crystal & space group & case & experiment & theory & remark & result \\
\hline
Na3As-type Na3Sb & - & biaxially strained by +1.2% in the (11-20) plane & - & PBEsol & - & out-of-plane strain ε_⊥ for the (11-20) orientation -0.566 % \\
Na6GeWO8 & P2 & - & - & PBEsol & doubtful & directionally averaged hole effective mass (harmonic mean) 2.525 m₀ \\
ScGe2SbTe5 & P3m1 & biaxially strained by +1.2% in the (0001) plane & - & HSE06 & - & calculated minimum direct band gap 0.651 eV \\
NaLuS2 & R-3m & +3.6% shear strain between [1-100] and [11-20] & - & r2SCAN & - & calculated energy band gap 2.57 eV \\
Mn2GaAl2Ge & P4mm & - & - & MACE-MPA-0 (machine-learned potential) & - & incompressibility 95 GPa \\
WSiC2 & P3m1 & +1.5% biaxial strain in the (0001) plane & - & PBE & - & volume 12.0 A^3/atom \\
MgZn2O3 & Cmc2_1 & biaxially strained by -1.5% in the (001) plane & - & PET-MAD-S 1.6 (machine-learned potential) & - & volume 11.6 A^3/atom \\
Hf6ZrN7 & C2/m & +2.4% biaxial strain in the (001) plane & - & r2SCAN & - & volume 11.9 A^3/atom \\
rock-salt ScN & - & - & - & r2SCAN & - & VRH shear modulus G 168.2 GPa; aggregate Young's modulus Y (VRH) 399.6 GPa; elastic tensor component C12 110.6 GPa; elastic tensor component C44 178.0 GPa; VRH Poisson's ratio 0.188 \\
NaPb3 & Pm-3m & - & volume = 29.13 Å³/atom (diffraction) & MACE-MPA-0 (machine-learned potential) & - & volume 29.8 A^3/atom \\
TiO2 & P6_222 & biaxially strained by -3% in the (11-20) plane & - & GFN1-xTB (tight binding) & - & strain energy per atom 7.596 meV/atom; direction-averaged in-plane stress σ_ip (positive for tension) -2.333 GPa \\
MgZnSnO4 & Imma & external pressure of 3 GPa & - & HSE06@PBE & - & calculated energy band gap 3.43 eV \\